We ran GAM on TaNb2W4Cr (R-3m, #166) and found that its mean atomic volume is 16.2 Å³/atom. We ran PET-OMat-S (machine-learned potential) on Ru8Cu (I4/mmm) and found that its lowest zone-center optical phonon frequency (negative if imaginary) is 130.1 cm⁻¹. We ran LDA on Fe5Ir (Cmmm, #65) (at 7.5 GPa) and found that its theoretical VBM–CBM gap is 0.00 eV. When ordered Ga0.875Al0.125As0.25Sb0.75 (R3m, #160) is calculated with PET-MAD-S 1.6 (machine-learned potential) (remark: without LO-TO splitting), the maximum zone-center phonon frequency (no LO-TO splitting) is 363 cm⁻¹. When Sc3GeN2 (P63/mmc, #194) (at 1.5 GPa) is calculated with r²SCAN, the cell parameter a is 3.216 angstrom, the unit-cell parameter c is 18.66 angstrom, the density ρ is 4.679 g/cm³, the average nearest-neighbor distance ⟨d_NN⟩ is 2.317 angstrom, the minimum distance from Ge to its nearest neighbors is 2.856 angstrom and the maximum first-shell Ge–neighbour separation r_max is 3.216 angstrom. When Ir3PtNi2 (P3m1) is calculated with SevenNet-l3i5 (machine-learned potential), the c44 is 74.21 GPa, the isotropic Poisson ratio (VRH) is 0.349, the polycrystalline longitudinal sound velocity is 4.630 km s⁻¹, the polycrystalline transverse sound velocity is 2.228 km s⁻¹ and the θ_D from elastic constants is 309.9 K. We ran GGA-PBEsol on RhAsS (Pmn21, #31) and found that its enthalpy of formation is -0.67 eV/atom. We ran LAK on Li2Ti7Nb6O30 (P3, #143) (-4.5% uniaxial strain along [1-100], other dimensions held) and found that its hole conductivity effective mass (directional harmonic mean) is 2.769 m₀. When ordered Sr1.5Ca0.5Au3Ag (F222, #22) (at 1 GPa) is calculated with GGA-PBEsol, the mean density of states in a window of roughly ±0.4 eV centred on E_F is 0.347 states/eV per atom. We ran HSE03 on TaPd7 (Fm-3m, #225) and found that its theoretical VBM–CBM gap is 0.00 eV. When PdInSb4 (P4/mmm) is calculated with GGA-PBEsol, the mean atomic volume is 27.0 Å³/atom. When Cr3Fe (Cmcm, #63) (-2.4% biaxial strain in the (001) plane) is calculated with r²SCAN (remark: doubtful), the degree of spin polarisation around E_F is 39.25 %, the highest spin moment of any atom is 2.099 μB and the ΔE vs. the undeformed cell is 130.8 meV per atom. We ran PBEsol+SOC on Mn3N (P-6m2, #187) and found that its mean density of states in a window of roughly ±0.2 eV centred on E_F is 0.675 states/eV per atom. We ran GGA-PBEsol on HfGeO4 (hafnium germanate) (Cmmm, #65) and found that its polycrystalline longitudinal sound velocity is 6.922 km s⁻¹, its polycrystalline transverse sound velocity is 3.809 km s⁻¹ and its θ_D from elastic constants is 569.6 K. We ran PET-OMAD-S (machine-learned potential) on MgCl2 (magnesium chloride) (Fm-3m, #225) and found that its mean atomic volume is 20.7 Å³/atom. Experimentally, MgCl2 (P-3m1) has a volume of 22.68 Å³/atom (diffraction). When ordered Cs0.5Rb0.5KPtTe2 (C2, #5) (-0.5% biaxial strain in the (010) plane) is calculated with r²SCAN, the theoretical E_g^dir is 1.536 eV. When TiBi (Pm-3m, #221) is calculated with LAK, the mean density of states in a window of roughly ±0.2 eV centred on E_F is 1.252 states/eV per atom and the Fermi velocity averaged over the Fermi surface is 3.773 10⁵ m/s. When BaScCuSe3 (Cmcm) (+3% uniaxial strain along [100]) is calculated with SevenNet-l3i5 (machine-learned potential), the ΔE vs. the undeformed cell is 4.964 meV per atom and the longitudinal stress in uniaxial tension (+) or compression (−) is 2.152 GPa. We ran GGA-PBEsol on Fe6O (P-31m, #162) and found that its mean density of states in a window of roughly ±0.2 eV centred on E_F is 1.143 states/eV per atom, its degree of spin polarisation around E_F is -16.25 % and its highest spin moment of any atom is 2.294 μB. When Na2HPSe4 (P1) (on the lattice of Cu2HPSe4) is calculated with LC-ωPBE, the theoretical E_g^dir is 7.474 eV. When InGaAlTe4 (P-421m) (P-4 order with 33% unlike pairs) is calculated with HSE, the theoretical VBM–CBM gap is 0.00 eV. When CsPo (Fm-3m, #225) is calculated with r2SCAN+SOC, the mean density of states in a window of roughly ±0.2 eV centred on E_F is 2.353 states/eV per atom and the Fermi velocity averaged over the Fermi surface is 1.494 10⁵ m/s. When ordered In0.4Al0.6As0.8Sb0.2 (I-4m2, #119) is calculated with r²SCAN, the mean atomic volume is 26.3 Å³/atom. When LuNi3Si2 (P6/mmm, #191) is calculated with r²SCAN, the enthalpy of formation is -0.73 eV/atom.